According to DFT (r2SCAN), full-Heusler Ni2ZrSn has a longitudinal speed of sound of 5.14 km/s.
According to MS2, elemental thallium in P63/mmc has a longitudinal speed of sound of 1.98 km/s, a transverse speed of sound of 0.750 km/s and a Debye temperature of 80.7 K. In experiments on Tl (P63/mmc), the longitudinal speed of sound is 1630 m/s (hcp), the transverse speed of sound is 480 m/s and the Debye temperature is 96 K (hexagonal).
At the revTPSS level, RbBi2 in Fd-3m shows a longitudinal speed of sound of 2.47 km/s, a transverse speed of sound of 1.21 km/s and a Debye temperature of 122 K. When it is measured, the Debye temperature is 127 K (single crystal, calorimetric, low-temperature specific heat).
According to revPBE, the Ca-Bi compound CaBi2 in Cmcm has a longitudinal speed of sound of 2.69 km/s, a transverse speed of sound of 1.43 km/s and a Debye temperature of 148 K. In the lab, CaBi2 (Cmcm) shows a Debye temperature of 157 K (orthorhombic ZrSi2 type, single crystal, calorimetric, low-temperature specific heat in 500 Oe).
According to rev-vdW-DF2, zinc monoxide has a longitudinal speed of sound of 5.83 km/s, a transverse speed of sound of 2.70 km/s and a Debye temperature of 393 K. Measurements on it find a longitudinal speed of sound of 6.4 km/s (zincite), a transverse speed of sound of 2945 m/s (single crystal, thickness shear mode) and a Debye temperature of 415 K.
At the AM05 level, the Pd-Ga compound PdGa in P213 shows a longitudinal speed of sound of 4.87 km/s, a transverse speed of sound of 2.46 km/s and a Debye temperature of 337 K.
According to PBE+D3, barium iridium trioxide in Pm-3m has a longitudinal speed of sound of 5.23 km/s, a transverse speed of sound of 2.66 km/s and a Debye temperature of 376 K. Experimentally, BaIrO3 (3C) has a Debye temperature of 335 K (calorimetric, low-temperature specific heat).
According to DFT-PBEsol, BaMn2Sb2 in I4/mmm has a longitudinal speed of sound of 3.39 km/s, a transverse speed of sound of 1.85 km/s and a Debye temperature of 208 K. When it is measured, the Debye temperature is 207 K (tetragonal ThCr2Si2-type, calorimetric, PPMS calorimetry).
According to DFT-PBE, L10 iron platinum in P4/mmm has a longitudinal speed of sound of 4.70 km/s, a transverse speed of sound of 2.51 km/s and a Debye temperature of 343 K. Measurements on FePt (L1_0, P4/mmm) find a Debye temperature of 340 K (correlated Debye model).
At the r²SCAN+U level, perovskite samarium orthochromite shows a longitudinal speed of sound of 6.77 km/s, a transverse speed of sound of 3.72 km/s and a Debye temperature of 548 K.
According to vdW-DF3-opt2, La2O2(SO4) in C2/c has a longitudinal speed of sound of 5.53 km/s, a transverse speed of sound of 2.78 km/s and a Debye temperature of 387 K. As measured, it has a Debye temperature of 360 K (powder, calorimetric, common value for Y, La and Eu compounds, +/-50 K, heat-pulse calorimetry).
At the LAK level, the yttrium gold germanide YAuGe in P63mc shows a longitudinal speed of sound of 4.09 km/s, a transverse speed of sound of 2.25 km/s and a Debye temperature of 267 K. Experiment gives it a Debye temperature of 289 K (calorimetric, T^3 term of the low-temperature specific heat).
At the DFT (LDA) level, CsCl-type TlBr in Pm-3m shows a longitudinal speed of sound of 2.48 km/s, a transverse speed of sound of 1.25 km/s and a Debye temperature of 137 K. Experimentally, it has a longitudinal speed of sound of 2.13 km/s (298 K), a transverse speed of sound of 1.096 km/s (CsCl type, single crystal, 298 K, Hill average of single-crystal constants, ultrasonic pulse) and a Debye temperature of 115 K.
According to optB88-vdW, platinum has a longitudinal speed of sound of 3.87 km/s, a transverse speed of sound of 1.51 km/s and a Debye temperature of 203 K. Measurements on it find a longitudinal speed of sound of 4.15 km/s, a transverse speed of sound of 1.7 km/s and a Debye temperature of 240 K (calorimetric, low-temperature limit).
According to DFT-PBEsol, indium monoarsenide has a longitudinal speed of sound of 4.04 km/s, a transverse speed of sound of 2.18 km/s and a Debye temperature of 236 K. In experiments on it, the longitudinal speed of sound is 4.35 km/s, the transverse speed of sound is 2.35 km/s and the Debye temperature is 248 K (cubic, 300 K).
At the RPBE level, rock-salt LiCl in Fm-3m shows a longitudinal speed of sound of 5.05 km/s, a transverse speed of sound of 2.92 km/s and a Debye temperature of 361 K. As measured, it has a longitudinal speed of sound of 5.273 km/s (rock salt, 295 K, Hill average of single-crystal constants, ultrasonic pulse), a transverse speed of sound of 3.108 km/s (rock salt, 300 K, Hill average of single-crystal constants, ultrasonic pulse) and a Debye temperature of 420 K.